* ordered In0.8Ga0.2P0.6Sb0.4 [#160], at 8 GPa: HSE06 calculated band gap 0.00 eV
* LiB [#194]: SOGGA lowest optical phonon at the zone centre (negative if imaginary) 114.6 cm⁻¹
* Cs2Na3LiF6 [C2]: PBEsol transverse speed of sound in a polycrystal 2.002 km/s, elastic Debye temperature 262.8 K
* VFePtPd [I-4m2]: PBEsol+SOC (remark: doubtful) net magnetic moment 0.36 μB/atom
* MgPd4Zn2Ga [P4/mmm]: MACE-MPA-0 (machine-learned potential) volume 14.9 Å³/atom
* ordered Mg0.2Hg0.8S0.2Te0.8 [#119], at 3 GPa: PET-OMat-S (machine-learned potential) (remark: without LO-TO splitting) highest zone-center phonon frequency 280 cm-1
* In3NAs2 [#156], under biaxial strain of +2% in the (10-10) plane, other dimensions fixed: MS0 density of states within about 0.2 eV of the Fermi level 0.120 states/eV per atom, energy relative to the unstrained cell 7.359 meV/atom, mean in-plane stress, positive in tension 2.804 GPa
* AlOsMn [#129], +1% [100] uniaxial strain: PET-OMat-S (machine-learned potential) energy relative to the unstrained cell 0.978 meV/atom, uniaxial stress, positive in tension 2.389 GPa
* ordered AlP0.625Sb0.375 [#6], biaxially strained by +1.5% in the (010) plane: r²SCAN (remark: without LO-TO splitting) highest zone-center phonon frequency 436 cm-1
* ZrPd2Au [I4/mmm]: PBEsol elastic Debye temperature 322.5 K
* InRh2NbTa [#63]: PET-OMat-S (machine-learned potential) volume 17.2 Å³/atom
* AuPS2 [#6]: r2SCAN+D3(BJ) calculated smallest direct gap 1.037 eV
* MoSnS4 [#6]: HSE06+D3(BJ) calculated band gap 0.00 eV
* y-Y2Si2O7: r²SCAN calculated band gap 6.00 eV
* Ti2SiC [#123]: LDA (remark: without LO-TO splitting) highest zone-center phonon frequency 561 cm-1
* ZrSi [#216]: PBEsol volume 27.2 Å³/atom; vs lab value: ZrSi (Cmcm): volume = 17.49 Å³/atom (diffraction)
* ordered ZrS0.5SeTe0.5 [#6], +2.4% [001] uniaxial strain: rVV10 calculated band gap 0.00 eV
* Ru2LaZnGe2 [#99]: PET-OMat-S (machine-learned potential) (remark: without LO-TO splitting) highest zone-center phonon frequency 270 cm-1
* Ti2C [#164]: PBEsol density of states within about 0.4 eV of the Fermi level 0.847 states/eV per atom, highest zone-centre vibration of the computed cell 666.2 cm⁻¹
* Re3N [#187]: r²SCAN lattice constant a 2.815 Å, lattice constant c 7.122 Å, density 19.46 g/cm³, mean distance to the nearest neighbour 2.289 Å, mean distance from N to its 6 nearest neighbours 2.154 Å; vs lab value: a = 2.811, c = 7.154 Å
* ordered GaTe0.25Se0.75 [#6]: r2SCAN+D3(BJ) (remark: doubtful) mean electron effective mass 0.30 m_e
* HfTi2O [Cmmm]: HSE06 calculated band gap 0.00 eV
* Ir7W [#225]: PBEsol phonon-limited resistivity at 300 K 6.9 μΩ cm
* Ir5W3 [#38], same cell size and shape as V3Ir5: PBEsol lowest optical phonon at the zone centre (negative if imaginary) 121.4 cm⁻¹
* Bi4O7 [P-1]: r²SCAN (remark: without LO-TO splitting) highest zone-center phonon frequency 650 cm-1
* Zr2TiS3H3Cl3 [Cm]: rVV10 mean electron effective mass 1.71 m_e
* Zn2GeO4 [#121]: GW (G0W0@HSE06) calculated band gap 5.02 eV; vs lab value: Zn2GeO4 (R-3): band gap = 4.68 eV
* Bi2Mn2Ba [#139], at 1.5 GPa: r2SCAN+rVV10 volume 28.3 Å³/atom
* Y3Lu3Al2O2 [Fmmm]: PBEsol bulk modulus 93 GPa
* Hg2Pb3SSe4 [#160], same cell size and shape as Cd3Hg2SSe4: HSE06 calculated smallest direct gap 1.046 eV
* AlB2PAs2 [#44], +3.6% [010] uniaxial strain: PET-OMat-S (machine-learned potential) lowest optical phonon at the zone centre (negative if imaginary) 159.9 cm⁻¹, mean lattice thermal conductivity at 300 K 93.24 W/(m K), mean lattice thermal conductivity at 300 K with a single isotope of each element 94.26 W/(m K)
* PtMgCaGe2 [#119]: optB88-vdW volume 19.8 Å³/atom